{"formula": "monoclinic BaPCl", "sg": "Cc", "case": "biaxially strained by -3% in the (001) plane, cell otherwise fixed", "xc": "PET-OMAD-S (machine-learned potential)", "energy difference ΔE with respect to the unstrained lattice [meV/atom]": 12.23, "average of the two in-plane principal stresses (tension taken as positive) [GPa]": -2.368}
{"formula": "hexagonal indium monotelluride", "sg": "P6̄m2", "case": "under biaxial strain of +1.5% in the (0001) plane", "xc": "PET-OMat-S+D3(BJ) (machine-learned potential)", "mean atomic volume [Å3/atom]": 36, "experiment": "unstrained InTe (Fm-3m): volume = 29.22 Å³/atom (diffraction)"}
{"formula": "4H-germanium", "xc": "TPSS", "remark": "without LO-TO splitting", "highest phonon wavenumber at q = 0 (without LO–TO splitting) [1/cm]": 282, "experiment": "Ge (Fd-3m): highest zone-centre phonon = 301 cm⁻¹ (Raman spectroscopy)"}
{"formula": "trigonal SnSi₃C₄", "sg": "P3m1", "case": "biaxially strained by +3% in the (0001) plane, cell otherwise fixed", "xc": "HSE06@PBE", "calculated electronic band gap [eV]": 2.1}
{"formula": "tetragonal scandium tantalate", "sg": "I4̄m2", "xc": "r²SCAN", "electron effective mass m* [mₑ]": 0.51}
{"formula": "Cu₂MnBr₆", "case": "2D slab, +3% in-plane biaxial strain", "xc": "DFT-LDA", "CBM depth below vacuum [eV]": 5.9}
{"formula": "trigonal Ru₃PtRh₂", "sg": "P3m1", "xc": "DFT-LDA", "a [Å]": 2.689, "c [Å]": 12.93, "crystal density [g cm⁻³]": 14.45, "⟨d_NN⟩ [Å]": 2.607, "smallest first-neighbour distance of ruthenium [Å]": 2.561, "maximum first-shell bond length around ruthenium [Å]": 2.726}
{"formula": "rhombohedral Mg₂TiGeO₆", "sg": "R3", "case": "in the Mg₂SnGeO₆ lattice", "xc": "r²SCAN", "⟨d_NN⟩ [Å]": 1.951, "average distance from the Ti site to its 6 nearest neighbors [Å]": 2.006}
{"formula": "LaNiGa2", "sg": "Cmmm", "case": "at 3 GPa", "xc": "GGA-PBEsol", "mean atomic volume [Å3/atom]": 19}
{"formula": "rhombohedral CaCdF₄", "sg": "R3̄m", "case": "under biaxial strain of +0.75% in the (101̄0) plane", "xc": "GLLB-SC", "electron effective mass m* [mₑ]": 0.71}
{"formula": "orthorhombic SnSi₂O₆", "sg": "C222", "case": "under biaxial strain of +3% in the (100) plane", "xc": "PW91", "electron effective mass m* [mₑ]": 0.66}
{"formula": "cubic LuMg₃", "sg": "Pm3̄m", "xc": "GGA-PBEsol", "lowest ω_opt(Γ) (< 0 if imaginary) [1/cm]": 150.6}
{"formula": "RbLi2CuS2", "sg": "P-6m2", "xc": "GGA-PBE", "mean atomic volume [Å3/atom]": 21}
{"formula": "trigonal Ga₂AlP₃", "sg": "P3m1", "case": "in the Ga₂AlAs₃ lattice", "xc": "PET-OMat-S (machine-learned potential)", "lowest ω_opt(Γ) (< 0 if imaginary) [1/cm]": 76.75}
{"formula": "orthorhombic yttrium chromite", "case": "under biaxial strain of +2% in the (100) plane", "xc": "r²SCAN", "remark": "not the ground state", "highest spin magnetic moment among all atomic sites [Bohr magnetons]": 2.834, "energy difference ΔE with respect to the unstrained lattice [meV/atom]": 8.322, "average of the two in-plane principal stresses (tension taken as positive) [GPa]": 6.151, "experiment": "unstrained YCrO3 (Pnma): ordered moment = 2.96 μB (for Cr, 4.2 K)"}
{"formula": "monoclinic hafnium silicate", "sg": "C2/m", "xc": "GGA-PBEsol", "mean atomic volume [Å3/atom]": 12, "experiment": "HfSiO4 (I41/amd): volume = 10.73 Å³/atom (diffraction)"}
{"formula": "WZ aluminum arsenide", "xc": "GGA-PBEsol", "a [Å]": 4.008, "c [Å]": 6.588, "crystal density [g cm⁻³]": 3.692, "⟨d_NN⟩ [Å]": 2.457, "smallest first-neighbour distance of arsenic [Å]": 2.457, "maximum first-shell bond length around arsenic [Å]": 2.467, "experiment": "AlAs (F-43m): density = 3.79 g/cm³ (298 K)"}
{"formula": "TiSn₂SSe₅", "case": "2D slab", "xc": "rev-vdW-DF2", "density of states within about 0.2 eV of the Fermi energy [states/eV per atom]": 0.250}
{"formula": "tetragonal magnesium niobate", "sg": "P4̄2₁m", "case": "+1.5% [110] uniaxial strain", "xc": "GGA-PBE", "average transverse strain [%]": -0.224}
{"formula": "hexagonal Li₂TaNbP₂I₂", "sg": "P6̄m2", "xc": "SevenNet-0 (machine-learned potential)", "ΔH_f [eV atom⁻¹]": -0.6}
{"formula": "Ta5NbC3", "sg": "Cm", "case": "-2% biaxial strain in the (100) plane", "xc": "PET-MAD-S 1.6 (machine-learned potential)", "mean atomic volume [Å3/atom]": 14}
{"formula": "L12 Fe₃Pt", "xc": "GGA-PBEsol", "remark": "doubtful", "incompressibility [GPa]": 196}
{"formula": "monoclinic LiCo₃O₆", "sg": "C2/m", "case": "under biaxial strain of +2% in the (001) plane", "xc": "GGA-PBE", "highest spin magnetic moment among all atomic sites [Bohr magnetons]": 0.537}
{"formula": "hexagonal WTiS₂Se₂", "sg": "P6̄m2", "xc": "GFN1-xTB (tight binding)", "incompressibility [GPa]": 53}
{"formula": "orthorhombic Hf₂ZrSiO₈", "sg": "Pmm2", "xc": "DFT-LDA", "crystal density [g cm⁻³]": 8.210, "⟨d_NN⟩ [Å]": 1.970, "a [Å]": 3.432, "unit-cell edge length b [Å]": 3.443, "c [Å]": 10.34, "average distance from the Si site to its 4 nearest neighbors [Å]": 1.898}
{"formula": "TaNb2N3", "sg": "P-62m", "xc": "GGA-PBE", "a [Å]": 5.158, "c [Å]": 5.585, "crystal density [g cm⁻³]": 10.55, "⟨d_NN⟩ [Å]": 2.208}
{"formula": "orthorhombic titanium monosilicide", "sg": "Cmmm", "xc": "GGA-PBEsol", "density of states within about 0.2 eV of the Fermi energy [states/eV per atom]": 0.539, "mean carrier speed at the Fermi energy [10⁵ m/s]": 4.411}
{"formula": "orthorhombic InGaS₂", "sg": "Pmn2₁", "xc": "GGA-PBEsol", "remark": "without LO-TO splitting", "highest phonon wavenumber at q = 0 (without LO–TO splitting) [1/cm]": 357}
{"formula": "rhombohedral CrMn₃Ge₄", "sg": "R3", "case": "-1.2% [0001] uniaxial strain", "xc": "GGA-PBE", "density of states within about 0.2 eV of the Fermi energy [states/eV per atom]": 0.724, "spin polarization around the Fermi energy [%]": 22.47, "highest spin magnetic moment among all atomic sites [Bohr magnetons]": 2.075, "energy difference ΔE with respect to the unstrained lattice [meV/atom]": 0.961, "stress along the uniaxial loading direction (positive for tension) [GPa]": -1.704}
{"formula": "nickel(II) iodide", "case": "2D slab", "xc": "HSE", "total magnetic moment per atom [μB per atom]": 0.7}
{"formula": "4H hexagonal silver", "case": "relaxed from P63/mmc", "xc": "GGA-PBE", "crystal density [g cm⁻³]": 10.04, "⟨d_NN⟩ [Å]": 2.919, "a [Å]": 2.919, "c [Å]": 9.669, "min. NN distance for Ag [Å]": 2.919, "experiment": "a = 2.886, c = 10 Å (diffraction); Ag (Fm-3m): density = 10.492 g/cm³ (293 K, annealed)"}
{"formula": "L10 FeNi", "xc": "GGA-PBEsol", "mean atomic volume [Å3/atom]": 11, "experiment": "volume = 11.49 Å³/atom (diffraction)"}